| Formula | Symmetry | System | Functional | Result | lab value |
|---|---|---|---|---|---|
| Ru2NiAl3 | P-3m1, trigonal | under 5 GPa pressure | revTPSS | calculated VBM–CBM gap 0.00 eV | - |
| NiSi | Pmmn, orthorhombic | - | r²SCAN | atomic volume 11.2 Å³ per atom | NiSi (Pnma): volume 12.15 Å³/atom (diffraction) |
| In6NP2As3 | P3m1 | -2% biaxial strain in the (0001) plane | PBEsol+D3(BJ) | calculated VBM–CBM gap 0.00 eV | - |
| ordered AlP0.6As0.4 | R3m, rhombohedral | - | r2SCAN+D4 | effective mass of electrons 0.32 m₀ | - |